A hafnium dopant on a vanadium site (Hf(V)) (next to 4 Ti and 4 V) in IrTiV2 [F-43m] (1 of 16 replaced) was studied in r2SCAN, where its substitutional energy equals 0.96 eV.
The (100) surface plane of MgO4Se [I-4] (8.1 Å thin film) was studied in LDA, where its electron affinity χ equals 5.01 eV.
The (10-10) surface plane of GeOsSc [P-62m] (12.0 Å thin film) was studied in mBEEF, where its calculated energy band gap equals 0.00 eV.
CdSe9Zn8 [Cm] (dopants close together) was studied in HSEsol, where its calculated max. energy gap near E_F equals 1.974 eV and its calculated electronic gap between occupied and empty levels equals 1.974 eV.
A neutral S vacancy (site 4 of 7) in W3VS7Se [Pm] (24-atom cell, from the pure elements) was studied in rVV10, where its E_form equals 3.21 eV.
Zr substituting for Mo in β-MoB2 [R-3m] (1 in 8) was studied in OFR2, where its average DOS within approximately ±0.4 eV of the Fermi level equals 0.274 states/eV per atom.
The (100) surface of Zn2SnGeAs4 [I-4] (14.4 Å film) was studied in HSE06, where its electron affinity χ equals 4.49 eV.
Within LDA, the (001) surface plane of C3Hf2V [I4/mmm] (13.3 Å thin film) is found to have a calculated energy band gap of 0.00 eV.
Within HSE06, AgAlO8Se2 [C2/m] is found to have a mean interatomic distance between selenium and its 4 nearest neighbouring atoms of 1.638 Å.
The (110) surface plane of Ir5Sc4Ti [P4/mmm] (8.7 Å thin film) was studied in HSE06, where its average DOS within approximately ±0.2 eV of the Fermi level equals 0.488 states/eV per atom.
Within PBEsol, a thin (0001)-oriented layer of AuCu2Sn4 (thickness ≈ 9 Å, indices referred to the ordered cell, In substituted for the outermost Sn) is found to have a mean nearest-neighbor separation of 2.660 Å, a thickness between the outermost atoms of 6.896 Å and a nearest-neighbor distance between a substituted site and the rest of the film of 2.654 Å.
A gallium dopant on an antimony site (GaSb) in AmSb [R-3m] (1 of 14 replaced) was studied in MS-PBEl (remark: doubtful), where its average DOS within approximately ±0.4 eV of the Fermi level equals 2.471 states/eV per atom.
The (100) surface plane of Ni2Pu2Sn [P4/mbm] (7.0 Å thin film) was studied in HSE06 (remark: not the ground state), where its E_vac − E_F equals 3.01 eV.
A neutral germanium vacancy (VGe) (next to 3 Ge and 1 Si) in CGe3Si2 [P3m1] (24 atoms per supercell, pure elements as reference) was studied in PET-OMAD-S (machine-learned potential), where its E_form equals 0.95 eV.
Within r2SCAN, the (100) surface plane of NiO6Sb2 [P4_2/mnm] (4.7 Å thin film) is found to have a surface energy γ of 1.47 J/m^2.
The (100) surface plane of BiTe4Tl5 [C2/m] (9.6 Å thin film) was studied in PBEsol, where its ionization energy equals 3.79 eV.
The (110) surface plane of Ag3Al7 [C2/m] (5.8 Å thin film) was studied in HSE06, where its E_vac − E_F equals 4.08 eV.
Within HSE06, a magnesium dopant on a silicon site (MgSi) (site 1 of 2) in α-N4Si3 (1 of 12 replaced) is found to have a calculated max. energy gap near E_F of 4.428 eV, a calculated electronic gap between occupied and empty levels of 1.127 eV, a M_tot per cell of 2 μ_B and a largest single-site spin moment (m_max) of 0.581 μ_B. When undoped N4Si3 (P31c) is measured, the optical gap is 5.6 eV (powder, diffuse reflectance edge).
Within HSE06, a neutral sulfur vacancy (VS) (next to 2 Cu) in Ba2Cu2HfS5 [C2/m] (30-atom supercell) (remark: doubtful: the moment doesn't fit the electron count, so bands are partly filled on this k-mesh) is found to have a calculated max. energy gap near E_F of 0.756 eV, a calculated electronic gap between occupied and empty levels of 0.000 eV, a M_tot per cell of 1 μ_B and a largest single-site spin moment (m_max) of 0.029 μ_B.
Na substituting for Ga in chalcopyrite CuGaS2 [I-42d] (1 in 8) was studied in PBEsol (remark: doubtful: the moment doesn't fit the electron count, so bands are partly filled on this k-mesh), where its M_tot per cell equals 0.533 μ_B and its largest single-site spin moment (m_max) equals 0.039 μ_B.
Within TASK, a neutral boron vacancy (VB) in BFS [P2_1/m] (24-atom supercell) is found to have a M_tot per cell of 0.998 μ_B and a largest single-site spin moment (m_max) of 0.259 μ_B.
Within rVV10, PtS2SnTe2 [Pm] is found to have an average DOS within approximately ±0.4 eV of the Fermi level of 0.285 states/eV per atom.
A chromium dopant on a manganese site (CrMn) in a sheet of CaCl4Mn (1 of 6 replaced) was studied in HSE06, where its electron affinity χ equals 3.51 eV.
A hafnium dopant on a scandium site (HfSc) in MnPd9Sc2 [P4/mmm] (1 of 4 replaced) was studied in PET-OMat-S (machine-learned potential), where its substitutional energy equals -0.31 eV.
Within HSE06, N substituting for P (site 4 of 4) in In3Al3P4As2 [P3m1] (1 in 12) is found to have a substitutional energy of 0.74 eV.
Within r2SCAN, a cobalt dopant on a copper site (CoCu) in CuHfP2 [P4/nmm] (1 of 8 replaced) is found to have a lattice constant a of 3.576 Å, a c of 9.172 Å, an average nearest-neighbor distance at the 8-coordinate dopant site of 2.441 Å and a volumetric strain based on volume per atom of -0.952 %.
CaCoF5 [C2/c] was studied in HSE06 (remark: not the ground state), where its calculated max. energy gap near E_F equals 4.099 eV, its calculated electronic gap between occupied and empty levels equals 4.099 eV and its largest single-site spin moment (m_max) equals 3.288 μ_B.
AlNiPdRh [F-43m] was studied in r2SCAN, where its average DOS within approximately ±0.4 eV of the Fermi level equals 0.820 states/eV per atom, its near-E_F spin polarization equals -68.96 % and its largest single-site spin moment (m_max) equals 0.845 μ_B.
NiS8Zr4 [C2/m] was studied in PET-OMat-S (machine-learned potential), where its ΔE_f equals -1.41 eV/atom.
Mo substituting for Ag in AgInTe2 [I-42d] (25% Mo) was studied in r2SCAN (remark: doubtful: the run may have ended in a false, metastable or unconverged electronic or spin state), where its calculated electronic gap between occupied and empty levels equals 0.000 eV.
BiHoNi [F-43m] was studied in PBEsol, where its net magnetic moment μ equals 1.27 μ_B/atom.
Within optB88-vdW, GePt2Sn [Pmmn] is found to have a ΔE_f of -0.38 eV/atom.